Simulation summary

PBEsol run on TaGa2Al (space group I-4m2, tetragonal) finished: D(E) averaged from about 0.2 eV below to about 0.2 eV above EF = 0.156 states/eV per atom, mean Fermi velocity ⟨vF⟩ = 3.865 10⁵ m/s, shear modulus (VRH average) = 100.8 GPa, Hill Young's modulus EH = 245.2 GPa, C11 = 261.8 GPa, C12 = 118.2 GPa
HSE06 run on epsilon-diindium trisulfide, ε_biax = -3% in the (11-20) plane finished: minimum optical phonon frequency ω_min at the Γ point (imaginary modes negative) = 62.98 cm⁻¹
sX-LDA run on diindium trioxide (space group Pbcn, orthorhombic), uniaxial [010] strain of -1.5% finished: calculated Eg = 2.31 eV [measured: unstrained In2O3 (Ia-3): optical gap 3.7 eV]
HSE06 run on In3Ga3Sb2As2P2 (space group Cm, monoclinic) finished: ΔHf = -0.30 eV/atom
LDA run on SrSnSe2 (space group R-3m, rhombohedral) finished: θD from elastic constants = 253.6 K
PBEsol run on SrLuCuSe3 (space group Cmcm) finished: ΔHf = -1.53 eV/atom
rVV10 run on HfSnPtS6 (space group P3m1, trigonal) finished: volume per atom = 21.8 Å3/atom
r²SCAN run on LuAlNb2O8 (space group Cm, monoclinic) (remark: doubtful) finished: directionally averaged hole effective mass (harmonic mean) = 5.058 m_0
PET-OMat-S (machine-learned potential) run on ZrPt2Ag (space group P4/mmm) finished: bulk modulus K = 163 GPa
SevenNet-l3i5 (machine-learned potential) run on SmIrPt (space group Imma, orthorhombic) (remark: without LO-TO splitting) finished: ω_max(Γ) = 205 cm⁻¹
r2SCAN-L run on CuPt3Cd8 (space group Pm-3m, cubic) finished: D(E) averaged from about 0.4 eV below to about 0.4 eV above EF = 0.377 states/eV per atom, PtCd2–CuCd2 mixing energy (Fm-3m endmembers as reference) = 7.897 meV/atom
PBEsol run on ordered Ta0.5Nb1.5CP (space group P3m1, trigonal) (remark: without LO-TO splitting) finished: ω_max(Γ) = 637 cm⁻¹
HSE06 run on Na2HgTe2 (space group P21/m, monoclinic) finished: D(E) averaged from about 0.2 eV below to about 0.2 eV above EF = 0.186 states/eV per atom
r²SCAN run on Ni2PdS4 (space group Cmmm, orthorhombic), P = 12 GPa finished: volume per atom = 14.0 Å3/atom
rigid-ion Morse (force field) run on antifluorite dilithium oxide, uniaxial [001] strain of +3% (remark: without LO-TO splitting) finished: ω_max(Γ) = 558 cm⁻¹ [measured: unstrained Li2O (antifluorite, Fm-3m): highest zone-centre phonon 520 cm⁻¹ (powder, Raman spectroscopy)]
LDA run on vanadium(II) selenide (space group P63/mmc, hexagonal), ε_biax = -1.6% in the (0001) plane (remark: not the ground state) finished: net magnetization = 0.79 μ_B/atom
SevenNet-l3i5 (machine-learned potential) run on Pt3Pd2 (space group P-3m1, trigonal) finished: bulk modulus K = 197 GPa
PBEsol run on SrGa2Al4 (space group Cmmm) finished: ΔHf = -0.23 eV/atom
r²SCAN run on delafossite PdCoO2, under uniaxial strain of +1.5% in the [0001] direction, other dimensions fixed finished: D(E) averaged from about 0.2 eV below to about 0.2 eV above EF = 0.134 states/eV per atom, direction-averaged Drude plasma frequency = 3.634 eV, intraband plasma energy for polarisation parallel to the basal plane = 4.447 eV, ρ0λ averaged over transport directions = 23.48 10⁻¹⁶ Ω m², (ρλ)_ab = 15.68 10⁻¹⁶ Ω m², E_strain = 4.109 meV/atom [measured: unstrained PdCoO2 (R-3m): plasma energy 4.09 eV (single crystal, in the basal plane, Drude fit to the optical conductivity), plasma energy 4.13 eV (in the basal plane, Drude-Lorentz fit to infrared conductivity)]
MN15-L run on L12 VPt3, uniaxial [111] strain of -2% (remark: doubtful) finished: mean Fermi velocity ⟨vF⟩ = 2.944 10⁵ m/s
PET-OMAD-S (machine-learned potential) run on MgBeGe2As2P2 (space group C2) finished: bulk modulus K = 69 GPa
PBEsol run on BaSr2ZrAl2O9 (space group P-3m1, trigonal), ε_biax = +1% in the (0001) plane finished: volume per atom = 12.3 Å3/atom
rVV10 run on rhombohedral divanadium trioxide finished: net magnetization = 0.49 μ_B/atom
r²SCAN run on SnSi6C7 (space group I-4m2, tetragonal) finished: ΔHf = -0.14 eV/atom